{"formula": "Hg3Zn3S4Se2", "sg": "P3m1, trigonal", "case": "uniaxial strain ε = -1.5% along [11-20]", "xc": "PET-OMat-S+D3(BJ) (machine-learned potential)", "volume per atom [Å3/atom]": 23.5}
{"formula": "Rh2In2Sn", "sg": "P-3m1, trigonal", "xc": "DFT-PBEsol", "volume per atom [Å3/atom]": 18.8}
{"formula": "L12 TiCo3", "sg": "Pm-3m", "case": "+2.4% uniaxial strain along [111]", "xc": "DFT (LDA)", "remark": "doubtful", "volume per atom [Å3/atom]": 10.8, "experiment": "unstrained TiCo3 (Pm-3m): volume 11.38 Å³/atom (diffraction)"}
{"formula": "AuCu2Al3", "sg": "P4/mmm, tetragonal", "xc": "DFT-r2SCAN", "volume per atom [Å3/atom]": 14.2}
{"formula": "SrAuAs", "sg": "P-6m2, hexagonal", "case": "+1.2% isotropic strain within the (0001) plane", "xc": "DFT-PBEsol", "volume per atom [Å3/atom]": 24.8}
{"formula": "Sn5Zn2Se3Te4", "sg": "Imm2, orthorhombic", "xc": "DFT-PBEsol", "volume per atom [Å3/atom]": 26.7}
{"formula": "LiYbPb", "sg": "P-6m2, hexagonal", "xc": "MACE-MPA-0 (machine-learned potential)", "volume per atom [Å3/atom]": 26.3, "experiment": "volume 25.42 Å³/atom (293 K, diffraction)"}
{"formula": "OsO2F4", "sg": "P61, hexagonal", "xc": "r2SCAN+rVV10+SOC", "volume per atom [Å3/atom]": 12.9}
{"formula": "Ti4Mo3", "sg": "Cm, monoclinic", "case": "+1% isotropic strain within the (010) plane", "xc": "DFT-r2SCAN", "volume per atom [Å3/atom]": 16.4}
{"formula": "InSb2Se4", "sg": "C2/m, monoclinic", "case": "ordered C2/m structure with 40% unlike-atom pairs", "xc": "r2SCAN+D3(BJ)", "volume per atom [Å3/atom]": 26.2}
{"formula": "NbPt8", "sg": "I4/mmm, tetragonal", "xc": "DFT-r2SCAN", "volume per atom [Å3/atom]": 15.5}
{"formula": "AgCu2SbSe4", "sg": "I-42m, tetragonal", "xc": "DFT-PBEsol", "volume per atom [Å3/atom]": 23.5}